Calculated properties

| formula | symmetry | case | method | result | measured |
|---|---|---|---|---|---|
| rhombohedral gold vanadium oxide AuVO₂ | R3̄m | - | rVV10 | net magnetization 0.25 μB per atom | - |
| tetragonal cadmium tin oxide CdSnO₂ | P4mm | P = 4.5 GPa | LDA (VWN) | calculated band gap 0.26 eV | - |
| trigonal WV₃Se₂Te₆ | P3m1 | - | rev-vdW-DF2 | density of states within about 0.4 eV of the Fermi energy 0.542 states/eV per atom; spin polarisation in the vicinity of the Fermi level -17.11 %; highest spin magnetic moment among all atomic sites 0.817 μ_B | - |
| GeSe | - | sheet | DFT-LDA | hole effective mass mh* harmonically averaged over directions 0.123 m0 | - |
| orthorhombic tantalum molybdenum sulfide TaMo₃S₈ | Imm2 | uniaxial strain ε = +1% along [010] | PBE+D3(BJ) | density of states within about 0.4 eV of the Fermi energy 0.231 states/eV per atom; strain energy 0.229 meV/atom; uniaxial stress (tension positive) 0.646 GPa | - |
| monoclinic zirconium chloride ZrCl₄ | P2/c | - | PBE+D3(BJ) | smallest first-neighbour distance of chlorine 2.322 Å; distance from Cl to its farthest first-shell neighbor 2.674 Å | - |
| trigonal Sn₂CGe | P3m1 | - | DFT (PBEsol) | density 6.173 g/cm^3; mean nearest-neighbour distance 2.328 Å; lattice parameter a 3.893 Å; unit-cell parameter c 26.40 Å; mean distance between the Sn site and its first-shell neighbors 2.345 Å | - |
| zincblende Si₀.₅Ge₀.₅ | - | +0.75% biaxial strain parallel to (001) | Tersoff (force field) | strain energy 1.130 meV/atom; mean in-plane stress σ∥ (positive = tensile) 1.126 GPa | - |
| rhombohedral ordered NiGe₀.₂₅Si₀.₇₅ | R3 | biaxially strained by -3.6% in the (0001) plane, cell otherwise fixed | DFT (PBE) | density of states within about 0.2 eV of the Fermi energy 0.348 states/eV per atom; strain energy 40.58 meV/atom; mean in-plane stress σ∥ (positive = tensile) -16.57 GPa | - |
| monoclinic ordered Hf₀.₂₅Ti₀.₇₅O₂ | C2/m | +1.5% biaxial strain parallel to (100) | DFT (PBEsol) | cell volume per atom 10.9 Å^3/atom | - |
| orthorhombic ZrSi₂O₆ | C222 | - | DFT (PBEsol) | cell volume per atom 17.2 Å^3/atom | - |
| cubic K₂SeBr₆ | Fm3̄m | uniaxial strain ε = -1% along [110] | DFT-LDA | cell volume per atom 28.9 Å^3/atom | unstrained K2SeBr6 (Fm-3m): volume 30.91 Å³/atom (diffraction) |